First-principles data

Compound & Symmetry & System & experimental value & Method & Volume [Å^3/atom] \\
\hline
ordered Mg₀.₂₅Zn₀.₂₅Cd₀.₅O & Cmc2₁ & -2.4% biaxial strain in the (010) plane & - & DFT-PBEsol & 14 \\
C3Si2 & R3m & -3% biaxial strain in the (11-20) plane & - & GFN1-xTB (tight binding) & 10 \\
PtHfSSe₃ & P3m1 & - & - & PBE+D3(BJ) & 22 \\
TiO2 & R32 & - & TiO2 (P42/mnm): volume 10.41 Å³/atom (diffraction) & DFT-PBEsol & 22 \\
Ni₄Fe₃Mn & P2/m & -1.5% biaxial strain in the (001) plane & - & DFT-PBEsol & 11 \\
AuLiZn2 & Fm-3m & - & - & PET-OMAD-S (machine-learned potential) & 14 \\
PbMnCa & Imm2 & - & - & DFT-PBE & 26 \\
InBGaAl₂P₅ & R3m & - & - & GFN1-xTB (tight binding) & 21 \\
NbPS & Immm & +1% uniaxial strain along [100] & unstrained NbPS (Immm): volume 16.08 Å³/atom (diffraction) & DFT-PBEsol & 16 \\
Al & Fm-3m & - & volume 16.41 Å³/atom (diffraction) & revPBE & 17 \\
ReMoS₂Se₂ & P-6m2 & +0.5% biaxial strain in the (0001) plane & - & PBE+D3(BJ) & 18 \\
ordered Mg₀.₅Zn₀.₅O & P-4m2 & +2.4% biaxial strain in the (100) plane & - & RPBE & 13 \\
ordered Na₀.₅Li₀.₅MgF₃ & Amm2 & +1% biaxial strain in the (100) plane & - & DFT (r2SCAN) & 10 \\
FeCu2 & Fm-3m & - & - & DFT-PBE & 15 \\
InSc5N6 & Cm & - & - & PET-MAD-S 1.6 (machine-learned potential) & 14 \\
Al₄Ba & I4/mmm & at 8 GPa & - & DFT-PBEsol & 20 \\
Li2SiO3 & Cmc21 & - & volume 9.83 Å³/atom (298 K, diffraction) & r2SCAN+rVV10 & 10 \\
Cd₂CaP₂ & P-3m1 & +1% biaxial strain in the (0001) plane & unstrained Cd2CaP2 (P-3m1): volume 22.28 Å³/atom (diffraction) & PET-OMat-S (machine-learned potential) & 23 \\
Ga2NAs & P3m1 & - & - & DFT-PBEsol & 17 \\
Al2Cu & P-3m1 & +2% biaxial strain in the (0001) plane & unstrained Al2Cu (I4/mcm): volume 14.96 Å³/atom (diffraction) & PET-OMat-S (machine-learned potential) & 15 \\
nevskite (BiSe) & P-3m1 & - & BiSe (Fm-3m): volume 26.87 Å³/atom (diffraction) & r2SCAN+D4 & 30 \\
D023 ZrAl3 & I4/mmm & - & volume 17.28 Å³/atom (diffraction) & EAM (force field) & 18 \\
InV₂C & P6₃/mmc & - & - & PET-OMat-S (machine-learned potential) & 13 \\
Hf3TiS8 & P-4m2 & - & - & DFT-PBE & 20 \\
Ta₃WSi₄ & Pmm2 & - & - & DFT-PBE & 16 \\
Si₄C₃Ge & Pm & -1% biaxial strain in the (001) plane & - & DFT-PBEsol & 12 \\
ZrNb5N6 & Cmmm & at 9 GPa & - & PET-MAD-S 1.6 (machine-learned potential) & 11 \\
InBP₂ & R3m & at 3 GPa & - & PBE+D3 & 18 \\
AlMgNi₆C₂ & P4/mmm & at 5 GPa & - & DFT-PBE & 11 \\
TiIrCo2 & P4/mmm & +1% biaxial strain in the (110) plane & - & MACE-MPA-0 (machine-learned potential) & 13 \\
SiO₂ (silica) & I4₁/amd & - & SiO2 (P3221): volume 12.56 Å³/atom (298 K, diffraction) & PBE+D3(BJ) & 9 \\
SnSi2CO8 & C2 & - & - & DFT (r2SCAN) & 12 \\